MnFe₂Ge in P4/mmm, No. 123
functional: DFT (r2SCAN)
largest atomic magnetic moment: 2.84 Bohr magnetons
saturation magnetisation μ_0M_s: 1.76 T
magnitude of the spin polarisation P at the Fermi energy: 24 %
lowest energy among non-FM spin configurations, referenced to FM: 44.5 meV per magnetic atom
measured: MnFe2Ge (alloy, P63/mmc): saturation moment per atom 1.275 μB (10 K, SQUID magnetometry up to 5 T)

Ni3CuZn4 in P4/mmm, (201) surface, no spin
functional: DFT (r2SCAN)
surface energy σ: 1.51 J/m²

ordered Ga₀.₂Al₀.₈As in I4̄, No. 82
functional: DFT (r2SCAN)
clamped-ion permittivity ε∞ computed with the r2SCAN functional: 8.70

YSc2PbN in P4/mmm
functional: DFT (r2SCAN)
V/N: 19.4 A^3/atom

La3TiO6 in Cmc21, (100) surface
functional: r2SCAN+U+rVV10
surface energy σ: 1.11 J/m²

LaBN2 in Pnma
functional: DFT (r2SCAN)
V/N: 12.6 A^3/atom
measured: LaBN2 (P-1): volume 12.64 Å³/atom (diffraction)

ScK₃Br₆ in C2/c, No. 15
functional: derived from HSE06, and from the study of self-trapping (r2SCAN+rVV10, with the carrier's self-interaction removed), with any spin-orbit correction
theoretical bandgap with any SOC correction, minus the depth of the hole polaron level: 2.39 eV

K₁₉BaOC₈N₁₆F₃(010) in Cm, No. 8
functional: r2SCAN+rVV10
surface energy σ: 0.33 J/m²

hexagonal beryllium nitride
functional: r2SCAN+rVV10
mass per unit volume: 2.71 g cm⁻³
cohesive energy Ec: 5.48 eV atom⁻¹
measured: density 2.71 g/cm³ (β, hexagonal, theoretical density)

Ta₂Ni₂Mg₂O₉ in P3̄c1, No. 165
functional: r2SCAN+U
net spin moment: 0.00 μB per atom

full-Heusler TiCo₂Si(211)
functional: DFT (r2SCAN)
surface energy σ: 2.79 J/m²

In₂SbTe in P4/mmm, No. 123
functional: r2SCAN+rVV10
theoretical band-gap energy: 0.00 eV

Ni₄YB in P6/mmm, No. 191
functional: DFT (r2SCAN)
net spin moment: 0.00 μB per atom

hexagonal dysprosium hydroxide in P6₃/m, No. 176
functional: r2SCAN+rVV10
mass per unit volume: 6.01 g cm⁻³
formation energy with respect to competing phases: -27 meV/atom
measured: density 5780 kg/m³ (hexagonal)

InCdAsTe in Pmc2₁, No. 26
functional: the study of doping limits (r2SCAN+rVV10, against HSE06's band edges)
p-type pinning energy relative to the VBM: 0.18 eV
n-type doping limit below the conduction band minimum: -0.72 eV

lithium iron(III) oxide (LiFeO₂) in Pnma, No. 62
functional: hybrid DFT (HSE06)
formation enthalpy: -1.90 eV atom⁻¹
measured: LiFeO2 (alloy, Fm-3m): formation enthalpy -750.7 kJ/mol, or -1.945 eV/atom (solution calorimetry)

niobium phosphide (NbP) in P6₃/mmc, No. 194
functional: DFT (r2SCAN)
shear modulus G: 105 GPa
E-modulus: 265 GPa

Cs2NiAl4Si2 in I4/mmm
functional: DFT (PBEsol)
mass per unit volume: 3.82 g cm⁻³
formation energy with respect to competing phases: 30 meV/atom
DOS at EF: 0.20 per eV per atom

Zr₂N₂Po in P4₂/nmc, No. 137
functional: DFT (r2SCAN)
shear modulus G: 39 GPa
E-modulus: 104 GPa

In₂Hg₇Se₈S₂ in P4̄, No. 81
functional: r2SCAN+rVV10
mass per unit volume: 7.40 g cm⁻³
formation energy with respect to competing phases: 39 meV/atom
cohesive energy Ec: 2.36 eV atom⁻¹

Cs2ZnSe2 in I4/mmm, (211) surface
functional: r2SCAN+rVV10
remark: perhaps lowered by a distortion
surface energy σ: 0.20 J/m²

Ga₂Ru₅Hf₂ in Cmcm, No. 63
functional: DFT (r2SCAN)
remark: the magnetic order is undecided
net spin moment: 0.06 μB per atom

ErPrS₃(001) in P2₁/m, No. 11
functional: DFT (r2SCAN)
surface energy σ: 0.70 J/m²

GaSc₂N in P6₃/mmc, No. 194
functional: DFT (r2SCAN)
formation enthalpy: -1.34 eV atom⁻¹